crystal	symmetry	method	remark	ΔH_f [eV atom⁻¹]	observed
thio-LISICON Li4GeS4	-	PBE0	-	-1.18	-
CsMnBr3	P63/mmc	LDA	-	-1.12	-
corundum-type Ti2O3	R-3c	vdW-DF3-opt2	-	-3.13	formation enthalpy = -1521 kJ/mol (trigonal, 298 K)
Rb3Sb2Br9	#164	rev-vdW-DF2	-	-1.16	-
NaSmP2S6	P21/c	RPBE	-	-0.87	-
VMgLiO4	#63	r2SCAN	-	-2.73	-
B2 AlIr	-	HSE06	-	-1.17	formation enthalpy = -185.5 kJ/mol (powder, direct synthesis calorimetry)
Cs2W3O12Te	#173	RPBE	it relaxed far from the starting structure	-1.90	-
tetraindium triselenide	#58	B3LYP	it relaxed far from the starting structure	-0.59	-
rock-salt lead telluride	-	optB86b-vdW	-	-0.39	formation enthalpy = -68 kJ/mol (cubic)
BaIn2O4	P21/c	r²SCAN+D3	-	-2.20	-
CdNa2Ge2S6	#9	r2SCAN	-	-0.81	-
Mn5Si3-type Zr5Si3	-	PBE	-	-0.83	formation enthalpy = -613 kJ/mol
MnNa2Ge2Se6	#140	PBE+D3	D3 may have made this false	-0.58	-
Rh3Th	#221	r2SCAN	-	-0.73	formation enthalpy = -241 kJ/mol (high-temperature direct synthesis calorimetry)
MnP-type PdGe	Pnma	SCAN	-	-0.53	-
nickel sulfate	#63	PET-OMATPES (a learned potential that was trained on r²SCAN), at its own relaxed structure and not DFT's	-	-1.39	formation enthalpy = -213 kcal/mol (298 K, dissociation pressure)
Na6Si3OS8	P21/c	PBEsol	-	-1.21	-
barium manganite	#186	PBEsol	-	-2.39	-
xenotime erbium phosphate	-	revPBE	-	-2.86	formation enthalpy = -1985 kJ/mol (powder, 298 K, oxide-melt drop solution calorimetry)
cubic Y2O3	Ia-3	PBEsol	-	-3.67	formation enthalpy = -1905.3 kJ/mol (298 K)
rock-salt LaN	Fm-3m	SCAN	-	-1.54	formation enthalpy = -316.9 kJ/mol (powder, 298 K, oxide melt solution calorimetry)
BaSO4	Pnma	B3LYP	-	-2.35	formation enthalpy = -1473.2 kJ/mol (298 K)
Rb2CuVS4	Fddd	rev-vdW-DF2	-	-1.10	-
rock-salt strontium sulfide	#225	PBE+D3	-	-2.27	formation enthalpy = -472.4 kJ/mol, or -2.448 eV/atom (298 K)
D03 trimanganese silicide	-	r²SCANh	-	-0.07	formation enthalpy = -136.8 kJ/mol, or -0.35451 eV/atom
cobalt phosphorus trisulfide	#12	vdW-DF3-opt2	-	-0.30	-
beta-gallium(II) sulfide	-	BEEF-vdW, with its ensemble's spread	-	-0.67	formation enthalpy = -194.1 kJ/mol (298 K)
NaInSe2	R-3m	optB88-vdW	-	-0.85	-
AlB2-type tantalum diboride	-	BLYP	-	-0.49	formation enthalpy = -52 kcal/mol (AlB2 type, 298 K)
MgNb2O6	Pbcn	revPBE	-	-2.58	formation enthalpy = -2576 kJ/mol (powder, DSC heat of reaction of MgO with Nb2O5)
cotunnite-type CaH2	Pnma	r²SCANh	-	-0.68	formation enthalpy = -186.2 kJ/mol (298 K)